1. Pb2ZnOsO6 in #87: MACE-MPA-0 (machine-learned potential) cell volume per atom 13.1 Å³/atom
2. Mn2FeRh2CoAl2 in #115: PBEsol cell volume per atom 12.2 Å³/atom
3. CuHgGe2P3As in #1: PBEsol cell volume per atom 20.8 Å³/atom
4. Ni3Fe in #59, -3% biaxial strain in the (001) plane: EAM (force field) cell volume per atom 10.8 Å³/atom [experimental value: unstrained Ni3Fe (Pm-3m): volume = 11.14 Å³/atom (diffraction)]
5. CsOsBr6 in #166, at 1 GPa: HSE06 cell volume per atom 35.5 Å³/atom
6. Ta4WSSe9 in #160: r²SCAN+rVV10 cell volume per atom 21.6 Å³/atom
7. Ni6Cu2Sn4BiSb in P1: r²SCAN cell volume per atom 17.0 Å³/atom
8. PdCuBiSeS in #36: SevenNet-0 (machine-learned potential) cell volume per atom 21.5 Å³/atom
9. La3Pd4Hg4 in #71: SevenNet-0 (machine-learned potential) cell volume per atom 23.8 Å³/atom
10. MgCdCu4O6 in #25: SevenNet-0 (machine-learned potential) cell volume per atom 11.4 Å³/atom
11. CuAlTe2 in I-42d: r²SCAN cell volume per atom 27.4 Å³/atom
12. Li4UO5 in #87, +1.5% biaxial strain in the (001) plane: HSE06 cell volume per atom 10.1 Å³/atom
13. Ta8Co3NiAl12 in #166: PET-OMat-S (machine-learned potential) cell volume per atom 14.8 Å³/atom
14. VTaMoIr in #216: MS-B86bl cell volume per atom 15.1 Å³/atom
15. wurtzite AlAs: rVV10 cell volume per atom 23.9 Å³/atom [experimental value: AlAs (F-43m): volume = 22.67 Å³/atom (diffraction)]
16. Sb2Te3 in #167, +1% uniaxial strain along [1-100]: r²SCANh cell volume per atom 36.5 Å³/atom [experimental value: unstrained Sb2Te3 (R-3m): volume = 31.24 Å³/atom (diffraction)]
17. Mg3PdGa3Sn2 in P-62m: r²SCAN cell volume per atom 20.1 Å³/atom
18. Sr4MgZn3Ge4 in #12: PET-OMat-S (machine-learned potential) cell volume per atom 25.8 Å³/atom
19. TiCl2 in #42: PET-OMAD-S+D3(BJ) (machine-learned potential) cell volume per atom 17.9 Å³/atom
20. CaAg6Si2 in P4/mmm: PET-OMAD-S (machine-learned potential) cell volume per atom 17.7 Å³/atom
21. SO2 in #41, +1.6% uniaxial strain along [100]: PET-OMat-S+D3(BJ) (machine-learned potential) cell volume per atom 17.9 Å³/atom [experimental value: unstrained SO2 (Aea2): volume = 18.45 Å³/atom (143 K, diffraction)]
22. Pb2SnZnTe4 in #166: PBEsol cell volume per atom 30.0 Å³/atom
23. TiMoNiGa5 in #25: r²SCAN cell volume per atom 14.6 Å³/atom
24. YRu in #221, -1.5% uniaxial strain along [111]: WC cell volume per atom 19.0 Å³/atom
25. ordered Cd0.5Zn0.5Se in #156, -3.6% biaxial strain in the (0001) plane: PBEsol+D3(BJ) cell volume per atom 23.2 Å³/atom
26. MgAu2F12 in P-4m2: rev-vdW-DF2 cell volume per atom 15.5 Å³/atom
27. PuIn3 in #221: SevenNet-l3i5 (machine-learned potential) (remark: not the ground state) cell volume per atom 25.4 Å³/atom
28. Mg3P2 in C2/m: SevenNet-0 (machine-learned potential) cell volume per atom 20.2 Å³/atom [experimental value: Mg3P2 (Pn-3m): volume = 20.75 Å³/atom (diffraction)]
29. ZnGeSb in P-3m1: PBEsol cell volume per atom 25.9 Å³/atom
30. Cu2ZnHfS4 in #111: PET-OMAD-S (machine-learned potential) cell volume per atom 19.2 Å³/atom
31. Ba3CaTa4Ir4 in #107, +1.6% uniaxial strain along [100]: r²SCAN cell volume per atom 26.8 Å³/atom
32. Sc3Zr2Co2 in #12, at 4 GPa: MACE-MPA-0 (machine-learned potential) cell volume per atom 18.7 Å³/atom